Simulation summary

- FePd intermetallic (P6_3/mmc, no. 194): PBEsol bulk modulus K 195 GPa
- Se (Pmma): PET-MAD-S 1.6 (machine-learned potential) (remark: doubtful: it relaxed to a cell whose proportions differ from the given one's by over 8%) bulk modulus K 23 GPa; vs observed: Se (phase not stated): bulk modulus 9.1 GPa (measurement temperature between 1 and 300 K)
- ordered BaHg0.5Zn0.5O2 (P2, no. 3): MACE-MPA-0 (machine-learned potential) bulk modulus K 64 GPa
- GaBAsSb (P3m1, no. 156): SevenNet-l3i5 (machine-learned potential) (remark: doubtful: the cell is unstable against strain in DFT) bulk modulus K 60 GPa
- ScNbFe4 (F-43m): SevenNet-0 (machine-learned potential) bulk modulus K 166 GPa
- Sn3Ge4Si3 (Cm): GFN1-xTB (tight binding) bulk modulus K 68 GPa
- fcc Ni: r2SCAN bulk modulus K 220 GPa; vs observed: bulk modulus 186 GPa
- CdO (Fm-3m): LDA bulk modulus K 165 GPa; vs observed: bulk modulus 148 GPa (monteponite, isothermal)
- CdHgZn2S4 (P3m1): Stillinger-Weber (force field) bulk modulus K 83 GPa
- ordered K3Ta0.5Nb0.5O8 (C2, no. 5): SevenNet-l3i5 (machine-learned potential) bulk modulus K 31 GPa
- LiCrSSe (Cm, no. 8): PET-OMat-S (machine-learned potential) bulk modulus K 53 GPa
- B3 AlP: LDA bulk modulus K 90 GPa; vs observed: bulk modulus 95 GPa
- Y3Si2Cl (P-3m1, no. 164): PET-OMAD-S (machine-learned potential) bulk modulus K 56 GPa
- RePt2Ni intermetallic (P4/mmm, no. 123): PET-OMat-S (machine-learned potential) bulk modulus K 282 GPa
- Sr2BN2Cl (R-3m): PBEsol bulk modulus K 51 GPa
- Li2TaOsO6 (lithium tantalum osmium oxide) (R3, no. 146): MACE-MPA-0 (machine-learned potential) bulk modulus K 122 GPa